formula & space group & case & experiment & functional & remark & result \\
\hline
Y$_{2}$MnFeO$_{6}$ & Fm$\bar{3}$m & on the lattice of La2MnFeO6 & - & DFT (r2SCAN) & - & total magnetic moment per atom 0.7 μ_B/atom \\
β-AlNi & - & - & shear modulus = 70 GPa (single crystal, aggregate average of measured single-crystal constants), Young's modulus = 190 GPa, C11 = 212 GPa (B2, single crystal, 298 K), C12 = 143.2 GPa (B2), C44 = 112.1 GPa (single crystal), Poisson's ratio = 0.307 & EAM (force field) & - & isotropic shear modulus μ (Hill approximation) 24.29 GPa; modulus of elasticity (Hill average) 67.38 GPa; second-order elastic constant C$_{11}$ 104.1 GPa; second-order elastic constant C$_{12}$ 97.25 GPa; second-order elastic constant C$_{44}$ 65.40 GPa; Poisson's ratio ν$_{H}$ in the Hill approximation 0.387 \\
tetragonal PbTiO3 & P4mm & -2.25% uniaxial strain along [001] & - & DFT-PBE & - & mean ε$_{trans}$ 0.428 % \\
SnO & - & sheet, +1% uniaxial strain along a shortest lattice vector & - & MS2 & - & theoretical band gap 3.2 eV \\
K$_{4}$AgAuBi$_{2}$ & C2/m & -1% biaxial strain in the (100) plane & - & DFT-PBE & - & orientationally averaged effective hole mass (harmonic average) 1.175 mₑ; strain energy E$_{s}$ 0.622 meV atom⁻¹; average of the two in-plane principal stresses (tension taken as positive) -0.235 GPa \\
InSb3S6 & - & sheet & - & DFT-PBEsol & doubtful & IP 5.6 eV \\
ordered In$_{0.5}$Ga$_{0.5}$P & P3m1 & -3% biaxial strain in the (0001) plane & unstrained In0.5Ga0.5P (alloy, F-43m): highest zone-centre phonon = 372 cm⁻¹ (infrared transmission) & DFT-PBEsol & without LO-TO splitting & ω$_{max}$(Γ) 380 cm^-1 \\
TaNb2W3C5 & Cm & +1% biaxial strain in the (010) plane & - & DFT-PBEsol & - & electronic DOS in a window of about ±0.4 eV centered on the Fermi energy 0.395 states/eV per atom; strain energy E$_{s}$ 3.519 meV atom⁻¹; average of the two in-plane principal stresses (tension taken as positive) 5.483 GPa \\
Ba$_{2}$TiSnO$_{6}$ & P4/mmm & +1% biaxial strain in the (001) plane & - & CHGNet 0.3.0+D3(BJ) (machine-learned potential) & - & atomic volume 14 Å^3/atom \\
CrVS$_{4}$ & P$\bar{6}$m2 & +6.75% shear strain between [11-20] and [0001] & - & PBE+D3(BJ) & - & average nearest-neighbor distance ⟨d$_{NN}$⟩ 2.307 Å; shortest bond length from Cr to its first coordination sphere 2.290 Å; longest Cr bond length in the first coordination shell 2.295 Å \\
WC-type VN & - & +2% uniaxial strain along [1-100] & - & GFN1-xTB (tight binding) & - & lowest q = 0 optical phonon frequency ν$_{opt}$ (minus sign if imaginary) 367.8 cm^-1 \\
BaSrOS & R3m & - & - & DFT-PBE & - & lattice parameter a 4.106 Å; c lattice constant 20.44 Å; density 4.557 g/cm3; average nearest-neighbor distance ⟨d$_{NN}$⟩ 2.838 Å \\
pyrite-type PdAs$_{2}$ & - & - & - & WC & without LO-TO splitting & ω$_{max}$(Γ) 260 cm^-1 \\
Pb$_{2}$HfTiO$_{6}$ & P4mm & -0.75% biaxial strain in the (100) plane & - & DFT-PBE & - & total (electronic + ionic) dielectric constant 117 \\
ordered Sc$_{0.8}$Ga$_{0.2}$N & I4/mmm & - & - & PET-MAD-S 1.6+D3(BJ) (machine-learned potential) & - & incompressibility 209 GPa \\
GaAlAsBi & Pmm2 & - & - & DFT (r2SCAN) & - & formation energy per atom -0.2 eV atom⁻¹ \\
I-AuBr & I4$_{1}$/amd & +2.4% shear strain between [001] and [100] & - & PET-MAD-S 1.6+D3(BJ) (machine-learned potential) & - & strain energy E$_{s}$ 0.078 meV atom⁻¹; σ$_{shear}$ 0.026 GPa \\
LuAl$_{3}$O$_{6}$ & R3 & on the lattice of GaAl3O6 & - & DFT-PBE & - & lowest q = 0 optical phonon frequency ν$_{opt}$ (minus sign if imaginary) 160.2 cm^-1 \\
MnP-type FeP & - & - & ordered moment = 0.37 μB (MnP-type orthorhombic, helimagnetic, for Fe, neutron diffraction) & rSCAN & - & electronic DOS in a window of about ±0.2 eV centered on the Fermi energy 0.114 states/eV per atom; highest spin moment of any atom 1.368 μB \\
Li3OCl & Pm-3m & +2.25% biaxial strain in the (111) plane & - & DFT-PBEsol & - & atomic volume 12 Å^3/atom \\
CsCl-type LaAg & Pm$\bar{3}$m & - & C11 = 60.3 GPa (270 K, elastic constant measurement), C12 = 43.2 GPa (270 K, elastic constant measurement) & revPBE+D3(BJ) & - & electronic DOS in a window of about ±0.2 eV centered on the Fermi energy 1.048 states/eV per atom; mean Fermi speed 4.761 10⁵ m/s; isotropic shear modulus μ (Hill approximation) 11.77 GPa; modulus of elasticity (Hill average) 32.98 GPa; second-order elastic constant C$_{11}$ 59.13 GPa; second-order elastic constant C$_{12}$ 53.87 GPa \\
ordered Ge$_{1.5}$Sn$_{1.5}$N$_{4}$ & Pm & +1% uniaxial strain along [001] & - & DFT-PBE & - & CBM effective mass 0.13 mₑ \\
CaF2 & Pnma & -2% uniaxial strain along [010] & CaF2 (Pnma): a = 6.018, b = 3.614, c = 7.023 Å (single crystal, single-crystal X-ray diffraction, on the paper's own axes); unstrained CaF2 (CaF2 type, Fm-3m): density = 3.18 g/cm³ & DFT (r2SCAN) & - & lattice parameter a 5.965 Å; length of lattice vector b 3.493 Å; c lattice constant 7.035 Å; density 3.538 g/cm3; average nearest-neighbor distance ⟨d$_{NN}$⟩ 2.320 Å; shortest bond length from Ca to its first coordination sphere 2.280 Å \\
CaZn$_{3}$O$_{4}$ & Amm2 & -2% biaxial strain in the (010) plane & - & DFT-PBEsol & - & CBM effective mass 0.24 mₑ \\